With GGA-PBEsol, we obtain for the (112̄0) face of ZnSiCS in R3m (9.9 Å thin film) a calculated minimum direct energy gap of 1.192 eV.
Calculations on Na₃ClI₂ in P3̄m1 with HSE yield a calculated minimum direct energy gap of 4.335 eV.
Calculations on the (001) surface of alpha-cristobalite SiO2 in P43212 (5.3 Å film) with HSE06@PBE yield a calculated minimum direct energy gap of 5.309 eV. As measured, bulk SiO2 (P42/mnm) has an optical gap of 8.75 eV (single crystal, 290 K, optical absorption threshold).
With HSE, we obtain for ScBiSb2Se3Te3 in Pm a calculated minimum direct energy gap of 1.137 eV.
Calculations on InAlN₂ in Pmc2₁ with HSE06@PBE yield a calculated minimum direct energy gap of 2.501 eV. In experiments on Al0.5In0.5N (alloy, wurtzite, P63mc), the optical gap is 2.56 eV (film, sputtered on sapphire, degenerate n-type 10^20-10^21 cm-3, Burstein-Moss shifted).
Calculations on the (010) surface of GaAlAs2 in Cm (4.0 Å film) with GGA-PBEsol yield a calculated minimum direct energy gap of 1.849 eV.
With r2SCAN+rVV10, we obtain for GeSiO₄ in I4₁md a calculated minimum direct energy gap of 4.067 eV.
Calculations on the (1 0 0) face of Zr₂O₂STe in P2₁ (5.8 Å thin film) with HSE06@PBE yield a calculated minimum direct energy gap of 2.075 eV.
Calculations on aragonite-type SrCO₃ with HSE yield a calculated minimum direct energy gap of 6.399 eV.
Calculations on the (1 1 0) face of zinc blende AlN (7.8 Å thin film) with PBE0@PBE yield a calculated minimum direct energy gap of 4.626 eV. Experimentally, AlN (F-43m) has a smallest direct gap of 5.93 eV (film, spectroscopic ellipsometry).
With HSE06@PBE, we obtain for YAlO₃ in R3̄c a calculated minimum direct energy gap of 7.079 eV.
Calculations on the (112̄0) face of SnSi₃ in P3m1 (12.2 Å thick hydrogen-passivated film) with HSE yield a calculated minimum direct energy gap of 1.944 eV.
Calculations on a (11-20) film of MgTe (film thickness ~9 Å) with GGA-PBE yield a calculated minimum direct energy gap of 2.748 eV.
Calculations on ilmenite-type NaNbO₃ in R3̄ with WC yield a calculated minimum direct energy gap of 3.999 eV. When NaNbO3 (Pbcm) is measured, the smallest direct gap is 4.45 eV (295 K, spectroscopic ellipsometry).
Calculations on a sheet of rhombohedral MoS₂ (1 monolayer) with LDA yield a calculated minimum direct energy gap of 1.688 eV.
Calculations on WMoS₂Te₂ in Cm with HSE06@PBE yield a calculated minimum direct energy gap of 1.499 eV.
With HSE06@PBE, we obtain for ZnGeN2 in P21/c a calculated minimum direct energy gap of 3.017 eV. Experimentally, ZnGeN2 (Pna21) has a band gap of 3.2 eV.
Calculations on LaCuOSe in P4/nmm with revTPSS yield a calculated minimum direct energy gap of 1.559 eV. As measured, it has a band gap of 2.8 eV (direct).
With HSE06@PBE, we obtain for the (1 0 0) face of ZrO₂ in P4₂/nmc (9.0 Å thin film) a calculated minimum direct energy gap of 4.920 eV. Experimentally, ZrO2 (tetragonal, P42/nmc) has a smallest direct gap of 5.87 eV (film, nanostructure, 5 nm layers in Al2O3 nanolaminate, Al2O3 absorption subtracted, optical transmission and reflection).
With GLLB-SC, we obtain for Ge2STe in R3m a calculated minimum direct energy gap of 0.667 eV.
Calculations on MgHfN₂ in I4̄2d with HSE06@PBE yield a calculated minimum direct energy gap of 3.835 eV.
Calculations on a sheet of GaTeCl in Pnnm (3L) with HSE06+D3(BJ)-ATM yield a calculated minimum direct energy gap of 3.259 eV.
With HSE06@PBE, we obtain for a sheet of H4MgCdO4 in C2/m (2 layers) a calculated minimum direct energy gap of 4.175 eV.
Calculations on the (112̄0) face of InGaAl₂P₄ in R3m (5.9 Å thin film) with r²SCAN yield a calculated minimum direct energy gap of 0.785 eV.
Calculations on the (0 0 1) face of diamond cubic Si (4.1 Å thick hydrogen-passivated film) with LAK yield a calculated minimum direct energy gap of 3.013 eV. When bulk Si (Fd-3m) is measured, the smallest direct gap is 3.4 eV (300 K).
With HSE, we obtain for the (112̄0) face of ferroelectric LiTaO₃ in R3c (5.2 Å thin film) a calculated minimum direct energy gap of 5.441 eV. Measurements on bulk LiTaO3 (R3c) find a smallest direct gap of 4.9 eV (298 K).
With GGA-PBE, we obtain for the (11-20) surface of PbCdSeTe in R3m (6.5 Å film) a calculated minimum direct energy gap of 1.789 eV.
Calculations on Ge2N2O in Cmc21 with HSE06@PBE yield a calculated minimum direct energy gap of 4.096 eV.
Calculations on the (1 1 1) face of cubic CdF₂ (9.5 Å thin film) with HSE06@PBE yield a calculated minimum direct energy gap of 5.375 eV. Experiment gives bulk CdF2 (Fm-3m) a smallest direct gap of 8.7 eV.
Calculations on beta-Ga₂O₃ with GLLB-SC yield a calculated minimum direct energy gap of 4.873 eV. Experimentally, it has a smallest direct gap of 4.9 eV (β, ARPES).
Calculations on the (0 1 0) face of Cd₃S₂Se in Imm2 (6.3 Å thin film) with HSE06@PBE yield a calculated minimum direct energy gap of 2.347 eV.
With HSE06@PBE, we obtain for the (101̄0) face of wurtzite GaN in P6₃mc (8.3 Å thin film) a calculated minimum direct energy gap of 2.832 eV. Experimentally, bulk GaN (wurtzite, P63mc) has a band gap of 3.39 eV (298 K).